DFT results

* shandite-type Sn2Ni3S2, -0.75% equibiaxial strain in (0001): LDA volume 15.2 Å³/atom [observed: unstrained Sn2Ni3S2 (R-3m): volume 16.19 Å³/atom (diffraction)]
* rutile SnO2 [P42/mnm], -0.75% biaxial strain in the (001) plane: HSE06 calculated direct gap Eg,dir 2.705 eV [observed: unstrained SnO2 (rutile, P42/mnm): band gap 3.5 eV]
* rock-salt strontium sulphide [Fm-3m], uniaxial ε_[111] = +3.6%, ε⊥ = 0: PBE calculated band gap Eg 2.46 eV [observed: unstrained SrS (face-centred cubic, Fm-3m): band gap 4.3 eV]
* dimolybdenum nitride [P42/mnm]: r2SCAN near-Fermi-level density of states (DOS, window half-width ≈ 0.2 eV) 0.654 states/eV per atom, Drude plasma energy ħω_p averaged over directions 4.185 eV, bare in-plane plasma frequency ωp,ab 3.775 eV, Drude plasma energy ħω_p along the c axis 4.903 eV, orientationally averaged ρλ figure of merit 11.62 10⁻¹⁶ Ω m², ab-plane ρ × λ 14.17 10⁻¹⁶ Ω m²
* YNiSb [F-43m], at 1.5 GPa: BLYP volume 22.2 Å³/atom [observed: YNiSb (F-43m) at ambient pressure: volume 20.96 Å³/atom (diffraction)]
* TiAl3-type Ga3Ta: SevenNet-l3i5 (machine-learned potential) volume 16.1 Å³/atom [observed: volume 16.05 Å³/atom (diffraction)]
* RbNa2 [P-3m1]: MACE-MPA-0 (machine-learned potential) (remark: doubtful: the cell and its end members may not have kept one structure) mixing energy relative to Rb and Na in the Im-3m structure 48.35 meV per atom
* stishovite (silicon dioxide), under an applied pressure of 2.5 GPa: PBE0@PBE calculated direct gap Eg,dir 8.400 eV [observed: SiO2 (P42/mnm) at ambient pressure: optical gap 8.75 eV (single crystal, 290 K, optical absorption threshold)]
* Ru3Ag [I4/mmm]: AM05 volume 13.9 Å³/atom
* Ba4TeS3 [Pm-3m]: PBEsol0 (remark: doubtful: it includes the strain energy of another functional's geometry) BaS–BaTe mixing energy (Fm-3m endmembers as reference) 77.33 meV per atom
* ZnCdS2 [P-4m2], +2.4% equibiaxial strain in (001): PET-OMAD-S+D3(BJ) (machine-learned potential) lowest optical-branch frequency at the BZ center (negative for an imaginary mode) 68.76 cm^-1
* TaZr2C3 [I4/mmm]: PET-OMAD-S (machine-learned potential) (remark: without LO-TO splitting) highest phonon wavenumber at q = 0 (without LO–TO splitting) 659 cm^-1